Q: What does DFT (PBEsol) give for Mg2Pd3Au3 (Pmm2) (superlattice with a 1 + 1 repeat)?
A: The density of states within about 0.4 eV of the Fermi level is 0.365 states/eV per atom.

Q: What does r2SCAN meta-GGA give for Nb2Cu (I4/mcm)?
A: The energy of formation is 0.08 eV/atom.

Task: estimate the PET-OMat-S (machine-learned potential) result for Rb2K2AgAuP2 (Pm) (2 + 2 superlattice).
Answer: shear modulus (Hill average) 7.85 GPa, Young's modulus (Hill average) 20.72 GPa, Poisson's ratio (Hill average) 0.320, longitudinal speed of sound in a polycrystal 2.685 km/s, transverse speed of sound in a polycrystal 1.381 km/s and elastic Debye temperature 146.5 K

Q: What does vdW-DF3-opt1 give for L11 PtAg (R-3m)?
A: The density of states within about 0.4 eV of the Fermi level is 0.446 states/eV per atom.

Task: estimate the WC result for GeAs (I4mm).
Answer: volume 20.1 Å³/atom

Task: estimate the DFT (PBEsol) result for Mg2Cd2Hg2S4TeSe (Cm) (2 + 2 superlattice).
Answer: hole mass (harmonic mean over directions) 0.252 m_e

Task: estimate the HSE06 hybrid DFT result for HfNb2 (Cmcm).
Answer: density of states within about 0.4 eV of the Fermi level 0.999 states/eV per atom

Task: estimate the PET-OMat-S (machine-learned potential) result for Mn2CoNiSi2 (P2_1/c) (superlattice with a 2 + 2 repeat).
Answer: volume 12.0 Å³/atom

Q: What does DFT (PBEsol) give for SmInSe2 (R-3m)?
A: The volume is 27.6 Å³/atom.

Task: estimate the r2SCAN meta-GGA result for SnGeSi2C2 (I-4m2) (superlattice with a 1 + 1 repeat).
Answer: density of states within about 0.4 eV of the Fermi level 0.260 states/eV per atom

Q: What does r2SCAN meta-GGA give for VNiGe (P-6m2) (remark: doubtful: two programs disagree under PBEsol)?
A: The extinction coefficient at 589 nm is 2.505.

Q: What does DFT (PBEsol) give for Al2SSe2 (I4_1md)?
A: The mean electron mass is 0.38 m_e.

Q: What does HSE06+D3(BJ) give for tantalum ditelluride (TaTe2) (P-6m2)?
A: The theoretical band gap is 0.00 eV.
Measurements on TaTe2 (C2/m) find a band gap of 0 eV (metallic, no gap).

Q: What does SevenNet-0 (machine-learned potential) give for LiLuPdGe (F-43m)?
A: The longitudinal speed of sound in a polycrystal is 3.405 km/s, the transverse speed of sound in a polycrystal is 1.141 km/s and the elastic Debye temperature is 151.2 K.

Task: estimate the DFT-LDA result for a sheet of Sb2S2Te (two layers, turned 180°, S over S).
Answer: electron affinity 5.09 eV

Q: What does r2SCAN meta-GGA give for YbPdPtPb (P4/mmm) (superlattice with a 2 + 2 repeat) (remark: doubtful: two programs disagree under PBEsol)?
A: The density is 14.36 g/cm³, the mean distance to the nearest neighbour is 2.892 Å, the lattice constant c is 16.85 Å and the mean distance from Pd to its 12 nearest neighbours is 2.900 Å.